Simulation summary

Ba2CaNi3O6 (Fmmm) by PBE+U => volume per atom 15.1 A^3/atom
Li2GeTeO6 (R3, rhombohedral) by SevenNet-l3i5 (machine-learned potential) => volume per atom 9.8 A^3/atom
hcp Co (P6_3/mmc, hexagonal), at 15 gigapascals by LDA => magnetization M 1.49 Bohr magnetons per atom; vs lab value: Co (P63/mmc) at ambient pressure: saturation moment per atom = 1.72 μB (single crystal, Magnetization curves down to 2.4 K)
Na3TaO8 (I-42m, tetragonal) by r2SCAN => conduction-band effective mass 1.74 mₑ
rock-salt AgCl (Fm-3m), +2% biaxial strain in the (001) plane, other dimensions held by LDA => energy relative to the unstrained structure 6.326 meV atom⁻¹, mean biaxial stress (tension positive) 2.623 GPa
Pb3S2Se (P-3m1, trigonal) by PBEsol => elastic constant C33 82.57 GPa, elastic constant C44 49.73 GPa, VRH Poisson's ratio 0.266, isotropic aggregate V_P 3.546 km/s, transverse elastic wave velocity in the polycrystal 2.002 km/s, θ_D from the mean sound velocity 222.1 K
NiAs (F-43m) by PBEsol => formation enthalpy 0.08 eV per atom; vs lab value: NiAs (hexagonal, P63/mmc): formation enthalpy = -72 kJ/mol (298 K)
PbBiSbTe4 (I-4m2, tetragonal) by PBEsol => volume per atom 34.4 A^3/atom
CSi7 (Amm2, orthorhombic), +0.5% uniaxial deformation along [010] by PBEsol => DOS near E_F (about ±0.2 eV) 0.111 states/eV per atom, energy relative to the unstrained structure 0.240 meV atom⁻¹, σ (uniaxial, tension positive) 0.873 GPa
Sc2InAlN4 (C2/m), +2.4% uniaxial strain along [100], other dimensions held by PBE => lowest ω_opt(Γ) (< 0 if imaginary) 128.6 cm^-1
O3-NaCrO2 (R-3m) by PBEsol (remark: not the ground state) => lowest ω_opt(Γ) (< 0 if imaginary) 186.5 cm^-1
TaMoSe3Te (P3m1, trigonal) by PBE+D3(BJ) => DOS near E_F (about ±0.2 eV) 0.640 states/eV per atom
AlN (F-43m, cubic), (111) in-plane biaxial strain of +1% by PET-OMAD-S (machine-learned potential) => energy relative to the unstrained structure 3.064 meV atom⁻¹, mean biaxial stress (tension positive) 4.533 GPa
ordered Ge0.25Si0.75 (Fmm2, orthorhombic), (100) in-plane biaxial strain of -2% by LDA => energy relative to the unstrained structure 9.311 meV atom⁻¹, mean biaxial stress (tension positive) -3.503 GPa
2H-SiC (P6_3mc, hexagonal) by PBE => computed E_g (direct) 3.973 eV; vs lab value: SiC (cubic, F-43m): smallest direct gap = 6.0 eV (300 K)
antiperovskite Fe3RhN, (001) in-plane biaxial strain of +1% by r2SCAN => DOS near E_F (about ±0.2 eV) 0.658 states/eV per atom, spin polarization ratio near the Fermi energy -78.73 %, largest local magnetic moment (spin contribution) 2.948 Bohr magnetons